1. FeCo(010) surface (Cmme), 4.0 Å film: EAM (force field) γ_surf 1.77 J/m²
2. TlScTe2 (R-3m): r2SCAN lattice parameter a 4.259 Å, cell parameter along the c axis 24.33 Å [measured: a = 4.213, c = 24.099 Å (powder)]
3. Ga3InN4 (I-42m), neutral F interstitial defect, 32-atom cell, from the pure elements: PET-MAD-S 1.6 (machine-learned potential) ΔE_f 0.22 eV
4. cadmium(II) oxide (CdO) (I4/mcm): LDA formation enthalpy -1.04 eV per atom [measured: CdO (monteponite, Fm-3m): formation enthalpy -258.2 kJ/mol]
5. Ca3Ag2 (P4/mbm), (101) surface, 11.4 Å film: r2SCAN work function φ 2.94 eV
6. Bi2S2Te (R3m): r2SCAN+D3(BJ) formation enthalpy -0.41 eV per atom
7. Ga2Zn2Au5(001) surface (C2/m), 10.5 Å film: PBEsol calculated bandgap 0.00 eV
8. YLaSbO2 (I4mm), neutral antisite La on the Y sublattice, 25-atom cell, from the pure elements: rev-vdW-DF2 (remark: doubtful: it includes the strain energy of another functional's geometry) ΔE_f 0.23 eV
9. InHf6Sb (Pm-3), Pb substituting for Sb, 1 in 4: r2SCAN lattice parameter a 5.567 Å, average bond length at the dopant site (12 nearest neighbors) 3.152 Å, atomic volume change ΔΩ/Ω_0 0.448 %
10. La4Ag3Cu (P4/mmm), (110) surface, 10.5 Å film: HSE03 calculated bandgap 0.00 eV
11. K2RbFrBr2Cl2 (P2/m): r2SCAN m_e* 0.40 m_e
12. PdV(110) surface (P4/mmm), 7.5 Å film: r2SCAN net magnetic moment μ 1.28 Bohr magnetons per atom
13. PdSrP(11-20) surface (P-6m2), 6.1 Å film: PBEsol mean density of states in a window of roughly ±0.2 eV centred on E_F 1.023 states/eV per atom
14. ZnHgCdSe3(010) surface (Cm), 4.2 Å film: LDA EA 3.83 eV
15. CaCuBi (Pnma): PBEsol V/N 23.0 Å³ per atom
16. CuNiMg2 (Fm-3m): optPBE-vdW (remark: without LO-TO splitting) highest-frequency Γ mode without LO–TO splitting 288 cm-1